Computed values

crystal & symmetry & system & method & result & experiment \\
\hline
aluminum selenide (AlSe) & - & atomically thin sheet, uniaxially strained by +0.75% along a shortest lattice vector & PBEsol+D3(BJ) & calculated smallest direct gap 2.558 eV & - \\
Al4Te2SeS & P3 & - & PBE+D3(BJ) & hole mass (harmonic mean over directions) 0.335 m_e; energy relative to the P3m1 order -3.885 meV/atom & - \\
intermetallic NdAu2Sn2 & I4/mmm & - & PBEsol & density of states within about 0.2 eV of the Fermi level 1.446 states/eV per atom; spin polarisation near the Fermi level 77.48 %; largest spin moment on one atom 3.209 μB & - \\
NaCl-type CsCl & - & - & r2SCAN & volume 42.9 Å³ per atom & volume = 43.24 Å³/atom (diffraction) \\
lead magnesium sulfide (PbMgS2) & R3m & - & HSE06@PBE & calculated smallest direct gap 2.339 eV & - \\
ScSnSbS4 & - & sheet & MACE-MPA-0 (machine-learned potential) & mean in-plane Young's modulus of the sheet 68.45 N/m & - \\
CsRbPtCl6 & F-43m & at 8 GPa & PBEsol & lattice constant a 9.213 Å; density 5.318 g/cm³; mean distance to the nearest neighbour 2.510 Å; shortest distance from Cs to its first shell of neighbours 3.257 Å; longest distance from Cs to its first shell of neighbours 3.257 Å; change in volume -22.95 % & - \\
chromium niobium molybdenum carbide (CrNbMo2C2) & P3m1 & - & PET-OMat-S (machine-learned potential) & bulk modulus 235 GPa & - \\
cubic SbK3 & - & - & HSE03 & calculated smallest direct gap 1.163 eV & band gap = 1.4 eV (cubic, p-type photocathode) \\
intermetallic Ag3CuAl8 & C222 & (001)-plane biaxial strain: +0.8% & r2SCAN & lattice constant a 5.174 Å; lattice constant b 8.739 Å; lattice constant c 8.892 Å; density 4.981 g/cm³; mean distance to the nearest neighbour 2.621 Å; shortest distance from Ag to its first shell of neighbours 2.587 Å & - \\
gadolinium neodymium copper silicide (Gd3NdCu2Si6) & P6/mmm & - & PBE+U & lattice constant a 8.047 Å; lattice constant c 4.189 Å & - \\
tin germanide (Sn3Ge5) & Pm & +1% (001) biaxial strain, out-of-plane dimension fixed & r2SCAN & density of states within about 0.2 eV of the Fermi level 0.089 states/eV per atom; energy relative to the unstrained cell 1.912 meV/atom; mean in-plane stress, positive in tension 1.268 GPa & - \\